When orthorhombic Ge9Sn (space group Imm2) is calculated with GFN1-xTB (tight binding), the calculated band gap E_g is 0.00 eV. As measured, Ge0.9Sn0.1 (alloy, Fd-3m) has a smallest direct gap of 0.53 eV (film, 59 nm, 82 K, photovoltage spectroscopy).
When monoclinic Sc5N4P (space group C2/m) (-1.5% [010] uniaxial strain) is calculated with SCAN, the calculated band gap E_g is 0.00 eV.
We ran HSE on cubic BeY3PS4 (space group P-43m) (at the lattice parameters of BeSc3PS4) and found that its calculated band gap E_g is 2.45 eV.
When tetragonal Bi2IrCoO6 (space group P4mm) is calculated with HSE, the calculated band gap E_g is 0.00 eV.